DFT results

According to rev-vdW-DF2, Ge2InSbTe5 (P3m1, no. 156) (+3% [1-100] uniaxial strain, lateral dimensions fixed) has an E_strain of 5.212 meV/atom and a σ_uniaxial (tensile > 0) of 1.821 GPa. According to GW (G0W0 from PBE), rutile HfO2 (P42/mnm) has a calculated smallest valence-to-conduction band gap at the same k-point of 5.655 eV. In the lab, HfO2 (phase not stated) shows a smallest direct gap of 5.9 eV. At the PBEsol level, InGaNSb (R3m) (+2.4% biaxial strain in the (10-10) plane) shows a density of states within about 0.2 eV of the Fermi energy of 0.251 states/eV per atom and a mean biaxial stress (tension positive) of 2.288 GPa. At the r²SCAN level, Hf4ZrN5 (I4/mmm, no. 139) (ε_biax = -1% in the (001) plane) shows a relative change in the (001) interplanar spacing of 0.451 %. According to PET-OMAD-S (machine-learned potential), Hf2ZrCN2 (Imm2) (+2% biaxial strain in the (001) plane) has an E_strain of 14.02 meV/atom and a mean biaxial stress (tension positive) of 9.330 GPa. At the PBE level, CaGaGeH (P3m1, no. 156) shows a minimum optical phonon frequency ω_min at the Γ point (imaginary modes negative) of 133.6 cm^-1. According to PBEsol, YScIn2N4 (R-3m, no. 166) (R-3m ordering, 0% unlike pairs) has a relative energy E_rel (reference: R3m ordering) of 1.773 meV/atom. According to r²SCAN, PtAgCuAl (Pmmm) has an enthalpy of formation of -0.4 eV per atom. According to PET-OMat-S (machine-learned potential), Ca2CdGe (Fmmm, no. 69) (uniaxially strained by +2% along [001]) has an atomic volume of 26 A^3/atom. At the PET-MAD-S 1.6 (machine-learned potential) level, SnSeN2S (I-4m2, no. 119) shows an atomic volume of 16 A^3/atom. At the PBE level, MgTlH3 (Pm-3m, no. 221) (remark: without LO-TO splitting) shows a highest optical phonon frequency at Γ of 1101 cm^-1. At the WC level, BaSrNb2O6 (Fm-3m, no. 225) shows a density of states within about 0.2 eV of the Fermi energy of 0.247 states/eV per atom. At the MS2 level, Fe3CoPd2 (P3m1) shows a total magnetic moment per atom of 1.8 μ_B/atom. At the PBE+D3 level, KCaCO3F (P-6m2, no. 187) shows a calculated band gap of 4.5 eV. According to GW (G0W0 from PBE), SrTiO3 (P4mm, no. 99) (at 6 GPa) has a calculated band gap of 3.4 eV. Measurements on SrTiO3 (perovskite) at ambient pressure find a band gap of 3.2 eV (indirect, approximate). At the PET-OMat-S (machine-learned potential) level, GeVCSn (P3m1) shows a c44 of 18.78 GPa, a Poisson's ratio from the Hill-averaged bulk and shear moduli of 0.397, a longitudinal acoustic velocity (polycrystalline average) of 3.865 km s⁻¹, a transverse sound velocity vt of the polycrystalline aggregate of 1.600 km s⁻¹ and a Debye temperature (elastic) of 203.3 K. At the LDA+U level, α-quartz GeO2 shows a calculated smallest valence-to-conduction band gap at the same k-point of 3.064 eV. Measurements on it find a band gap of 6.6 eV (hexagonal, quartz type). According to PET-OMat-S (machine-learned potential), Fe4GeSi3 (R3, no. 146) has a G_VRH of 122.7 GPa, a VRH Young's modulus of 304.8 GPa, a c11 of 363.3 GPa, a c12 of 114.9 GPa, a c13 of 108.5 GPa and a c33 of 379.4 GPa. According to LDA, NiPt (P-6m2, no. 187) (uniaxially strained by +1.2% along [0001]) has a density of states within about 0.2 eV of the Fermi energy of 1.736 states/eV per atom, a ⟨vF⟩ of 2.444 10⁵ m/s, a DOS spin polarization near EF of -71.94 %, a maximum local spin moment of 0.759 μ_B and a σ_uniaxial (tensile > 0) of 3.320 GPa. As measured, unstrained Ni0.5Pt0.5 (alloy, Fm-3m) has an ordered moment of 0.28 μB (for Ni, magnetic diffuse neutron scattering). According to PBEsol, BaSrTi2O6 (P4/mmm, no. 123) (uniaxially strained by -0.8% along [110]) (remark: doubtful) has a hole conductivity effective mass (directional harmonic mean) of 1.147 m_e. At the PBE level, Sr3ZnPtO6 (R-3c, no. 167) shows a calculated smallest valence-to-conduction band gap at the same k-point of 2.571 eV. At the PBE level, In2Ga2PAs3 (R3m, no. 160) shows a lattice parameter a of 4.181 Å, a length of lattice vector c of 41.05 Å, a theoretical density of 5.008 g/cm3 and an avg. NN distance rNN of 2.500 Å. According to LDA, an isolated sheet of ZrSSe (remark: doubtful) has an EA of 5.4 eV. At the PBEsol level, Li2RhAl (F-43m, no. 216) shows a theoretical density of 4.497 g/cm3, an avg. NN distance rNN of 2.583 Å, a lattice parameter a of 5.966 Å and a mean distance d_avg of the 8 nearest atoms from the Rh site of 2.583 Å. Measurements on Li2RhAl (F-43m) find a = 6.011 Å (diffraction). According to GFN1-xTB (tight binding), SnSiGe2 (I-42d, no. 122) (ε_biax = -3% in the (001) plane) has a minimum optical phonon frequency ω_min at the Γ point (imaginary modes negative) of 33.63 cm^-1. According to SevenNet-0 (machine-learned potential), Na4PtO4 (I4/m, no. 87) has a minimum optical phonon frequency ω_min at the Γ point (imaginary modes negative) of 105.8 cm^-1. According to optB88-vdW, Fe5Co6Pt2Ni (P4mm, no. 99) has a total magnetic moment per atom of 1.8 μ_B/atom. According to LAK, SrNbO2S (P4/mmm, no. 123) has an atomic volume of 17 A^3/atom. According to r²SCAN, IrCu (P-1) has a density of states within about 0.2 eV of the Fermi energy of 1.167 states/eV per atom. At the PBE level, Pb5Zr3Ti2O15 (R3m) (+2.4% biaxial strain in the (0001) plane) shows an electron effective mass of 1.04 m_e. At the MACE-MPA-0 (machine-learned potential) level, FePtNi2 (Pmm2) shows a compression modulus of 213 GPa. According to r²SCAN, Ba3Sn2TiO9 (P4/mmm, no. 123) (ε_biax = -1.6% in the (100) plane) has a length of lattice vector c of 12.05 Å, a theoretical density of 6.946 g/cm3, an avg. NN distance rNN of 2.170 Å, a shortest Sn–neighbor distance in the first coordination shell of 2.015 Å, a longest Sn–X distance (X = first-shell neighbor) of 2.070 Å and a relative change in the (100) interplanar spacing of 1.104 %.